Computed values

Formula & Symmetry & Case & Functional & Remark & Result & observed \\
\hline
Al$_8$PAs$_5$Sb$_2$ & Cm, #8 & neutral Al vacancy (V$_{\mathrm{Al}}$) (site 5 of 8), supercell size: 32 atoms & DFT-HSE06 & doubtful: the cells may be in different spin or electronic states, so their differences needn't come from the stated change & theoretical widest band gap in the vicinity of the Fermi level 0.572 eV; total spin magnetic moment of the cell 0.000 μ_B; highest spin magnetic moment among all atomic sites 0.000 μ_B & - \\
Tl$_2$Se$_3$ & P$\bar{1}$, #2 & As dopant on a Se site (As$_{\mathrm{Se}}$) (site 2 of 2), on 1 of 18 sublattice sites & DFT-HSE06 & - & theoretical widest band gap in the vicinity of the Fermi level 0.398 eV; theoretical HOMO-LUMO gap 0.398 eV; total spin magnetic moment of the cell 0.999 μ_B; highest spin magnetic moment among all atomic sites 0.264 μ_B & - \\
Sc$_2$MnS$_4$ & C2/m, #12 & Cu dopant on a Mn site (Cu$_{\mathrm{Mn}}$), on 1 of 4 sublattice sites & DFT-r2SCAN & - & theoretical widest band gap in the vicinity of the Fermi level 1.052 eV; theoretical HOMO-LUMO gap 0.000 eV & - \\
Pb$_4$S$_3$Se & R$\bar{3}$m, #166 & - & DFT-HSE06 & - & theoretical widest band gap in the vicinity of the Fermi level 0.838 eV; theoretical HOMO-LUMO gap 0.838 eV & - \\
LiNbO2 & P63/mmc & Co substituting for Li, 1 in 8 & HSEsol & - & theoretical widest band gap in the vicinity of the Fermi level 1.889 eV; theoretical HOMO-LUMO gap 1.889 eV; total spin magnetic moment of the cell 2 μ_B; highest spin magnetic moment among all atomic sites 1.926 μ_B & - \\
alpha-CdP$_2$ & - & Pt dopant on a P site (Pt$_{\mathrm{P}}$) (site 1 of 2), on 1 of 32 sublattice sites & DFT-HSE06 & - & theoretical widest band gap in the vicinity of the Fermi level 1.327 eV; theoretical HOMO-LUMO gap 0.000 eV & undoped CdP2 (P43212): band gap = 2.02 eV (single crystal, 293 K) \\
In6TeS2Se3 & P3m1 & P substituting for S (site 1 of 2), 12.5% P & HSE06+D3(BJ) & - & theoretical widest band gap in the vicinity of the Fermi level 0.618 eV; theoretical HOMO-LUMO gap 0.154 eV; total spin magnetic moment of the cell 1 μ_B; highest spin magnetic moment among all atomic sites 0.353 μ_B & - \\
Ba$_2$V$_3$O$_9$ & P2$_1$, #4 & Bi dopant on a vanadium site (Bi$_{\mathrm{V}}$) (site 3 of 3), on 1 of 6 sublattice sites & DFT (LDA) & - & theoretical widest band gap in the vicinity of the Fermi level 1.163 eV; theoretical HOMO-LUMO gap 1.163 eV & - \\
zircon-type ScVO$_4$ & I4$_1$/amd, #141 & P dopant on a vanadium site (P$_{\mathrm{V}}$), on 1 of 6 sublattice sites & GW (G0W0@PBE) & - & theoretical widest band gap in the vicinity of the Fermi level 4.916 eV; theoretical HOMO-LUMO gap 4.916 eV & undoped ScVO4 (I41/amd): optical gap = 3.49 eV (77 K, lowest band of the luminescence excitation spectrum) \\
CsRb$_4$I$_5$ & Immm, #71 & Te dopant on an I site (Te$_{\mathrm{I}}$) (site 1 of 3), on 1 of 15 sublattice sites & DFT-r2SCAN & - & theoretical widest band gap in the vicinity of the Fermi level 2.964 eV; theoretical HOMO-LUMO gap 0.684 eV & - \\
CdZn$_2$O$_3$ & Pm, #6 & neutral Cd vacancy (V$_{\mathrm{Cd}}$) (site 1 of 2), supercell size: 24 atoms & DFT-PBEsol & doubtful: the moment doesn't fit the electron count, so bands are partly filled on this k-mesh & theoretical widest band gap in the vicinity of the Fermi level 0.400 eV; theoretical HOMO-LUMO gap 0.000 eV & - \\
Cu2ZnSnS3Se & P1 & - & HISS & - & theoretical widest band gap in the vicinity of the Fermi level 1.919 eV; theoretical HOMO-LUMO gap 1.919 eV & - \\